First-principles data

At the GGA-PBEsol level, HfTi2NiSi4 (Pm) (under an applied pressure of 20 GPa) (remark: doubtful) shows a maximum distance from Ti to its first-shell neighbors of 2.763 Å.
According to GGA-PBE, ordered Hf0.5Zr0.5Se2 (R-3m) has a cell volume per atom of 23 Å3/atom.
At the r²SCAN level, Ga2AlNAs2 (I-4m2) shows an average electron effective mass of 0.08 m0.
At the GW (G0W0@PBE) level, InGa2N3 (I-4m2) (+1% isotropic strain within the (001) plane) shows a calculated electronic band gap of 1.4 eV.
At the HSE06@PBE level, In2PI (P-6m2) shows a calculated electronic band gap of 0.8 eV.
Experiment gives TaC (Fm-3m) a volume of 11.04 Å³/atom (diffraction). At the r²SCAN level, zinc-blende TaC shows a cell volume per atom of 14 Å3/atom.
According to SevenNet-l3i5+D3(BJ) (machine-learned potential), Te-I (uniaxially strained by +1.2% along [0001]) (remark: doubtful: it relaxed to a cell whose proportions differ from the given one's by over 8%) has a strain-induced change in total energy of 0.034 meV/atom and a σ (uniaxial, tension positive) of 0.029 GPa.
According to rev-vdW-DF2, gamma-GeTe (remark: doubtful) has a mean NN distance of 2.908 Å and a mean distance d_avg of the 3 nearest atoms from the Te site of 2.920 Å.
At the RPBE level, LiGa2 (Fm-3m) shows a frequency of the lowest Γ-point optical mode (negative values denote imaginary frequencies) of 97.86 cm^-1.
According to WC, RuFe5Pt2 (Cmmm) (remark: doubtful: it includes the strain energy of another functional's geometry) has an enthalpy of formation of 0.0 eV atom⁻¹.
At the GGA-PBEsol level, a sheet of GaOCl shows a mean NN distance of 2.279 Å, a geometric thickness (center to center of the outermost atoms) of 4.937 Å, a unit cell dimension a of 3.475 Å and a mean distance d_avg of the 4 nearest atoms from the Ga site of 1.966 Å.
According to MACE-MPA-0 (machine-learned potential), MnGeO4 (Cmmm) (remark: not the ground state) has a Voigt–Reuss–Hill shear modulus of 108.2 GPa and a modulus of elasticity (Hill average) of 271.0 GPa.
At the DFT-LDA level, Mg3Pb3Zn2S8 (C2/m) (remark: doubtful) shows an average electron effective mass of 0.30 m0.
At the GGA-PBEsol level, ScNbO4 (P-4m2) (under an applied pressure of 10 GPa) shows a unit cell dimension a of 3.434 Å, a c of 5.028 Å, a density of 5.655 g/cm³, a mean NN distance of 1.991 Å, a min. O–1NN distance of 1.958 Å and a maximum distance from O to its first-shell neighbors of 2.024 Å.
At the HSE06@PBE level, a sheet of GeSSe (lattice fixed to that of SnSSe) shows a calculated direct gap Eg,dir of 1.399 eV.
According to RPBE, ordered Hf0.5Ti0.5N (P4/mmm) has an electronic density of states near the Fermi level (within about 0.2 eV) of 0.427 states/eV per atom and an avg. Fermi velocity vF of 7.157 10⁵ m/s.